Computed values

compound & space group & theory & volume per atom [Å^3/atom] & measured \\
\hline
NaBr & Cmcm & r²SCAN & 28.0 & NaBr (Fm-3m): volume 26.64 Å³/atom (diffraction) \\